Computed values

formula; symmetry; system; measured; theory; remark; result
MoTe2; -; sheet, in-plane ε_xx = ε_yy = +3%; -; Stillinger-Weber (force field); -; "total energy per atom referenced to zero strain 20.71 meV atom⁻¹; average in-plane stress (tensile positive) 2.812 N/m"
tetragonal BaTiO3; P4mm; -; volume = 12.86 Å³/atom (diffraction); PBEsol+U; -; volume per atom 12.7 Å³ per atom
SnGe; I-4m2; -; -; GGA-PBEsol; -; volume per atom 22.5 Å³ per atom
Ag3Cu3N2; P-4m2; +1.5% strain applied along the [110] axis; -; LDA; -; reciprocal of the direction-averaged inverse hole effective mass 0.255 m_e
Pb6S5Se; C2/m; +3% biaxial strain in the (001) plane, other dimensions held; -; GGA-PBEsol; doubtful: the gap is so narrow that the bands may be inverted; reciprocal of the direction-averaged inverse hole effective mass 0.138 m_e
CdCoF4; Cmmm; on the lattice of MgCoF4; -; mBJ; -; net magnetic moment μ 0.50 μB per atom
In5Cl9; R-3c; pressurized to 6 GPa; In5Cl9 (R-3c) at ambient pressure: volume = 28.01 Å³/atom (diffraction); PET-OMat-S (machine-learned potential); -; volume per atom 23.6 Å³ per atom
Cu2NF; P-4m2; at 5 GPa; -; GGA-PBEsol; -; "unit-cell edge length a 2.813 Å; c lattice constant 5.565 Å; crystallographic density D_x 6.037 g/cm³; mean distance to the closest neighbouring atom 1.917 Å"
LaYAl2O6; R32; +2% biaxial strain in the (0001) plane, other dimensions held; -; GGA-PBE; -; electron effective mass 1.50 m_e
RbK2VO4; P-1; -; -; PBE+U; -; net magnetic moment μ 0.00 μB per atom
La2Ag4MgTl; P4/mmm; -; -; revPBE; doubtful: it includes the strain energy of another functional's geometry; enthalpy of formation -0.22 eV atom⁻¹
K3PS4; I-42m; -; -; PET-MAD-S 1.6+D3(BJ) (machine-learned potential); -; softest optical mode frequency at q = 0 (negative if unstable) -37.58 cm-1
Mn4N; Pm-3m; -; -; GGA-PBEsol; doubtful; bulk modulus 255 GPa
AuAl5S8; F-43m; -; -; GGA-PBE; -; "reciprocal of the direction-averaged inverse hole effective mass 0.946 m_e; isotropic shear modulus μ (Hill approximation) 33.86 GPa; modulus of elasticity (Hill average) 89.93 GPa; elastic stiffness constant C11 112.9 GPa; elastic stiffness constant C12 74.32 GPa"
Sn3SiO8; P3m1; -; -; GGA-PBE; -; reciprocal of the direction-averaged inverse hole effective mass 3.028 m_e
Mg5ZnO6; C2/m; +2% isotropic strain within the (001) plane; -; SevenNet-0 (machine-learned potential); -; "total energy per atom referenced to zero strain 7.181 meV atom⁻¹; mean in-plane stress (negative in compression) 5.835 GPa"
Ge5STe4; Cm; +1.2% isotropic strain within the (001) plane; -; GW (G₀W₀@PBE); -; computed electronic band gap 0.54 eV
CoNiTi2O6; R3; +0.5% strain applied along the [0001] axis; -; GGA-PBEsol; -; net magnetic moment μ 0.50 μB per atom
TiHfSi; P6_3/mmc; (0001) in-plane biaxial strain of +2.4%, no out-of-plane cell relaxation; -; PET-OMAD-S (machine-learned potential); -; "total energy per atom referenced to zero strain 19.49 meV atom⁻¹; mean in-plane stress (negative in compression) 7.549 GPa"
Ge2BiIn3Se8; C222; -; -; PET-OMAD-S (machine-learned potential); -; enthalpy of formation -0.29 eV atom⁻¹
MgSi2; P-3m1; -; -; WC; -; enthalpy of formation 0.04 eV atom⁻¹
InS; Fm-3m; -; InS (Pnnm): volume = 23.29 Å³/atom (diffraction); PBE+D3(BJ); -; volume per atom 22.1 Å³ per atom
SrCaZrVO6; Pmmm; -; -; CHGNet 0.3.0 (machine-learned potential); -; volume per atom 13.1 Å³ per atom
GeBi2Sb2Te7; P3m1; (0001) in-plane biaxial strain of +1.5%, no out-of-plane cell relaxation; -; rev-vdW-DF2; -; computed lowest direct band-gap energy E_dir 0.247 eV